Simulation summary

At the r²SCAN level, cubic LiSr2PdH6 (Fm-3m, no. 225) shows a formation energy from the elements of -0.5 eV/atom.

According to HSE, monoclinic RbLu2NbO6 (C2/m, no. 12) has a formation energy from the elements of -3.0 eV/atom.

According to r²SCAN, tetragonal Fe3Se4 (I-42m, no. 121) has a ρ_calc of 4.86 g/cm^3 and a cohesive energy per atom of 3.77 eV/atom. In the lab, Fe3Se4 (monoclinic, pseudo NiAs type, C2/m) shows a density of 6.52 g/cm³ (powder, 293 K, X-ray density from cell, neutron diffraction).

According to r2SCAN+U, rhombohedral K2Mn3F12 (R3m, no. 160) (remark: the magnetic order is undecided) has a total magnetic moment per atom of 0.3 Bohr magnetons per atom.

According to r²SCAN, orthorhombic CmNiAl2 (Cmcm, no. 63) has a mean atomic volume of 18 Å3/atom.

At the r²SCAN level, Ac2VTcO6 (R-3) shows a total magnetic moment per atom of 0.0 Bohr magnetons per atom.

At the r2SCAN+U level, double perovskite Ba2CoReO6 shows a formation energy from the elements of -2.4 eV/atom.

At the r2SCAN+rVV10 level, monoclinic Ba(OH)2·H2O (Cm, no. 8) shows a formation energy from the elements of -1.6 eV/atom. Experiment gives Ba(OH)2(H2O) (phase not stated) a formation enthalpy of -1.621 eV/atom (298 K).

According to r²SCAN, orthorhombic AgCr2Te3I (Ima2, no. 46) has a total magnetic moment per atom of 0.9 Bohr magnetons per atom.

According to HSE, rhombohedral Bi2CdMnO6 (R3, no. 146) has a calculated minimum direct band gap of 2.10 eV.

According to r²SCAN, orthorhombic TmMnGe (Pnma, no. 62) (remark: 4f moments left out) has a total magnetic moment per atom of 0.0 Bohr magnetons per atom.

At the HSE level, orthorhombic K4MgZnSn2 (Pmma, no. 51) shows a calculated electronic band gap of 0.5 eV.

According to r²SCAN, B4P2O11 (C2) has a ρ_calc of 1.84 g/cm^3, an energy above the lowest-energy combination of other phases of 38 meV atom⁻¹ and a cohesive energy per atom of 6.15 eV/atom.

At the HSE level, tetragonal CsCu3Cd2S4 (I-4m2, no. 119) shows a mean atomic volume of 22 Å3/atom.

At the r²SCAN level, tetragonal BaCN2 (I4/mcm, no. 140) shows a mean atomic volume of 16 Å3/atom.

According to r²SCAN, orthorhombic CsKCdO2 (Pnma, no. 62) has a total magnetic moment per atom of 0.0 Bohr magnetons per atom.

According to r2SCAN+rVV10, triclinic PdCl2 (P-1, no. 2) has a calculated electronic band gap of 0.9 eV.

At the HSE level, trigonal MnUTiO6 (P312, no. 149) shows an electronic band gap at the HSE06 level of 1.65 eV.

At the r²SCAN level, tetragonal CoNi7 (P4/mmm, no. 123) shows a ρ_calc of 9.26 g/cm^3, an energy above the lowest-energy combination of other phases of 11 meV atom⁻¹, a cohesive energy per atom of 4.66 eV/atom and a total DOS at the Fermi energy of 1.14 per eV per atom.

At the DD-r2SCANH with spin-orbit coupling level, hexagonal Y(OH)3 shows a DD-r2SCANH minimum direct gap minus fundamental gap of 0.00 eV.

At the HSE level, tetragonal RbCaBi (P4/nmm, no. 129) shows a calculated minimum direct band gap of 1.63 eV.

According to GGA-PBE, hexagonal RbZnVO4 (P63, no. 173) has a mean atomic volume of 18 Å3/atom.

At the r2SCAN+rVV10 level, rhombohedral Rb2TiSb2S6 (R-3, no. 148) shows a total magnetic moment per atom of 0.0 Bohr magnetons per atom.

According to r²SCAN, hexagonal KCdSb (P63/mmc, no. 194) has a calculated minimum direct band gap of 0.52 eV.

According to HSE, cubic InHTe (P213, no. 198) has a calculated minimum direct band gap of 3.38 eV.

According to r²SCAN, Rb3Zn2Ga2F13 (I4/mmm) (no spin) has a ρ_calc of 4.99 g/cm^3 and a cohesive energy per atom of 3.91 eV/atom.

According to r2SCAN+rVV10, B2 HfCo has a formation energy from the elements of -0.4 eV/atom. Measurements on it find a formation enthalpy of -95 kJ/mol (experimental value quoted from Guo and Kleppa).

At the r²SCAN level, tetragonal KNi4Al2As2 (I4/mmm, no. 139) shows a shear modulus μ of 32.9 GPa and a tensile modulus of 83 GPa.

According to r2SCAN+U, cubic SrCr2O4 (Fd-3m, no. 227) has a ρ_calc of 4.84 g/cm^3.

According to r2SCAN+rVV10, La2Cr2N3F3 (Pmc21) has a mean atomic volume of 12 Å3/atom.

At the PBEsol+U+V level, tetragonal RbCu3O4 (P4/mmm, no. 123) (element: Cu) shows a mean Hubbard parameter U from linear-response calculations of 10.28 eV, a linear-response inter-site V averaged over the ligands of 1.20 eV and a d-projected weight at the valence-band maximum (VBM) within PBEsol+U+V of 10 %.

At the HSE06 with spin-orbit coupling level, cubic K2TlBi (Fm-3m, no. 225) shows a spin–orbit lowering of the HSE06 gap Eg of 0.75 eV.